formula & symmetry & system & functional & remark & volume per atom [Å3/atom] & experiment \\
\hline
ordered InP$_{0.25}$As$_{0.75}$ & Cmm2, no. 35 & +3.6% biaxial strain in the (100) plane & PBE & - & 30.3 & - \\
Pt & Fm-3m & - & LDA & - & 14.7 & volume 15.09 Å³/atom (diffraction) \\
TaMoS$_4$ & P$\bar{6}$m2, no. 187 & at 0.5 GPa & r²SCAN+D3(BJ)-ATM & - & 18.7 & - \\
corundum-type In2O3 & R-3c & - & SevenNet-l3i5 (machine-learned potential) & - & 13.3 & volume 12.61 Å³/atom (diffraction) \\
Lu$_2$Bi$_2$AsCl & P3m1, no. 156 & - & r²SCAN+D3(BJ) & - & 28.3 & - \\
ScCu$_2$InO$_4$ & C2/m, no. 12 & - & SevenNet-l3i5+D3(BJ) (machine-learned potential) & - & 13.3 & - \\
cubic aluminium phosphide & - & - & PBE & - & 20.9 & - \\
Sr$_2$SnTiO$_6$ & P4/mmm, no. 123 & started as P4mm & r2SCAN & - & 12.7 & - \\
ZnO (zinc(II) oxide) & P6$_3$/mmc, no. 194 & - & PBE+D4 & - & 14.2 & ZnO (P63mc): volume 11.90 Å³/atom (293 K, diffraction) \\
Sc3TaO7 & Cmmm & - & PBE & - & 12.1 & - \\
Ba$_2$YNbO$_6$ (BYNO) & P4/mmm, no. 123 & - & PBE & - & 15.6 & Ba2YNbO6 (Fm-3m): volume 14.99 Å³/atom (diffraction) \\
HfZrSnO6 & P3m1 & at 2.5 GPa & PET-OMat-S (machine-learned potential) & - & 11.0 & - \\
GeSi$_2$O$_6$ & C2, no. 5 & - & MACE-MPA-0+D3(BJ) (machine-learned potential) & - & 13.0 & - \\
AlB4N3As2 & Cm & - & PET-OMAD-S+D3(BJ) (machine-learned potential) & - & 12.5 & - \\
ScGaZnO4 & R3m & - & PBEsol+U & - & 11.2 & - \\
ordered In$_{0.5}$Ga$_{0.5}$N & Cm, no. 8 & +1.5% uniaxial strain along [001] & GFN1-xTB (tight binding) & - & 15.0 & - \\
InGa$_2$N$_3$ & Cmc2$_1$, no. 36 & -1% uniaxial strain along [100] & PET-OMAD-S (machine-learned potential) & - & 12.6 & - \\
MnFePd & P3m1 & - & PBE & not the ground state & 14.1 & - \\
B$_6$O (boron suboxide) & R$\bar{3}$m, no. 166 & - & r²SCAN+rVV10 & - & 7.3 & volume 7.34 Å³/atom (diffraction) \\
Mo$_6$C$_5$ & C2/m, no. 12 & - & PBEsol & - & 11.1 & - \\
calcite-type gallium borate & R$\bar{3}$c, no. 167 & - & PET-MAD-S 1.6 (machine-learned potential) & - & 8.6 & volume 8.53 Å³/atom (100 K, diffraction) \\
MgSnO$_2$ & P4/nmm, no. 129 & - & PBE+D3(BJ) & - & 14.5 & - \\
Cs$_2$Pt (cesium platinide) & P6$_3$/mmc, no. 194 & - & PET-OMat-S (machine-learned potential) & - & 40.7 & - \\
GaAlAsSb & Pmm2, no. 25 & - & PBE & - & 26.8 & - \\
δ-HAlO$_2$ & Pmn2$_1$, no. 31 & - & SevenNet-0 (machine-learned potential) & - & 7.3 & volume 7.05 Å³/atom (diffraction) \\
GeC$_5$ & P3m1, no. 156 & +2.4% biaxial strain in the (0001) plane & PET-OMat-S (machine-learned potential) & - & 8.0 & - \\
VPt$_6$Si$_6$ & P6/mmm, no. 191 & at 10 GPa & PBEsol & - & 14.4 & - \\
Al$_2$S$_3$ (aluminium sulfide) & Cc, no. 9 & - & PBEsol & - & 21.2 & - \\
Li$_2$MgPb & P6$_3$/mmc, no. 194 & - & MACE-MPA-0 (machine-learned potential) & - & 22.7 & Li2MgPb (Fm-3m): volume 19.49 Å³/atom (diffraction) \\
Li$_6$In$_5$Al & P3m1, no. 156 & - & SevenNet-0 (machine-learned potential) & - & 19.8 & - \\
AlB$_7$N$_8$ & Amm2, no. 38 & - & GFN1-xTB (tight binding) & doubtful: it relaxed to a cell whose proportions differ from the given one's by over 8% & 10.7 & - \\
Mn3HgS3Se & Pm & - & PBE & - & 23.8 & - \\